First-principles data

PBE0@PBE run on Ca1 O2 Pb1 (Pmma), (1 0 0) face, film 4.9 angstroms in thickness finished: calculated E_g (direct) = 3.778 eV
PET-OMat-S (machine-learned potential) run on Ge1 Ni2 Si1 (Pmm2), (1 1 0) face, film 11.4 angstroms in thickness finished: surface energy σ = 0.8 J m⁻²
revPBE+D3 run on Bi2 Se1 Te2 (R-3m), 2D slab, 1 monolayer finished: ionization potential = 5.4 eV
PBE0@PBE run on zabuyelite (Li2CO3) (C2/c) finished: calculated E_g (direct) = 8.185 eV [observed: optical gap = 7.5 eV (roughly, between 7.1 and 7.6 eV by the onset's assumed shape, at 295 K, by reflection electron energy loss spectroscopy)]
LAK run on SnPbGeSiO8 (P2) finished: effective mass of electrons = 0.22 m_e
PBE run on Nb1 Si4 Ti1 (F222) (remark: doubtful: it includes the strain energy of another functional's geometry) finished: formation energy = -0.6 eV atom⁻¹
PBEsol run on Hf1 O6 Ta2 (I4/mmm), (1 0 0) face, film 5.3 angstroms in thickness finished: surface energy σ = 1.7 J m⁻²
LDA run on Ga1 In2 Sb3 (P3m1), (11-20) face, film 6.8 angstroms in thickness finished: CBM depth below vacuum = 4.6 eV